Sn3TeSe8 in R-3m, sheet, 1 layer
functional: PBEsol+D3
CBM depth below vacuum: 5.0 eV

aluminum tetraoxycarbide (Al4CO4) in Cmc21, #36, Ni incorporated on the Al sublattice (NiAl) (site 2 of 3), 1 in 24
functional: HSE
computed largest gap near EF: 2.543 eV
computed energy gap between occupied and unoccupied states: 2.543 eV
net μ_spin per cell: 3 Bohr magnetons
maximum local spin moment: 1.921 Bohr magnetons

Sc5SiTe5 in P-1, #2, neutral Te vacancy (VTe) (site 1 of 3), 33-atom cell
functional: HSE03
density of states within about 0.4 eV of the Fermi energy: 0.398 states/eV per atom

AlIn3O8Zn2 in R-3m, #166, neutral Al antisite on the In site (AlIn), 28-atom cell, from the pure elements
functional: BEEF-vdW
remark: doubtful: it includes the strain energy of another functional's geometry
energy of formation: -4.1 eV

InS2SiTe, 2D form
functional: HSE
CBM depth below vacuum: 4.1 eV

F4MgMn in C2/c, #15, (110) face, 9.2 Å film
functional: GGA-PBEsol
ionization energy: 5.3 eV

Mg2IrZn2 in C2/c, (110) surface, 8.5 Å film
functional: r²SCAN
work function: 3.7 eV

silver aluminium sulfide (AgAlS2) in P3m1, #156
functional: vdW-DF2
computed largest gap near EF: 1.350 eV
computed energy gap between occupied and unoccupied states: 1.350 eV
lab value: AgAlS2 (I-42d): band gap 3.13 eV (single crystal, room-temperature gap)

CoNi2Pt in I-4m2, #119, (100) face, 7.2 Å film
functional: GGA-PBEsol
density of states within about 0.2 eV of the Fermi energy: 1.484 states/eV per atom
DOS spin polarization near EF: -69.41 %
maximum local spin moment: 1.992 Bohr magnetons

Nb2Co2In in P4/mbm
functional: GGA-PBEsol
wavenumber of the lowest-lying optical phonon at the Brillouin zone centre (negative if imaginary): 101.6 cm^-1

CdMgO4Zn2 in P2/m, #10, neutral O vacancy (VO) (next to 1 Cd, 2 Mg and 3 Zn), 32-atom cell, from the pure elements
functional: r²SCAN
energy of formation: 4.5 eV

Co4NiPd in P3m1, #156
functional: SOGGA
density of states within about 0.2 eV of the Fermi energy: 0.883 states/eV per atom
DOS spin polarization near EF: -61.94 %
maximum local spin moment: 1.738 Bohr magnetons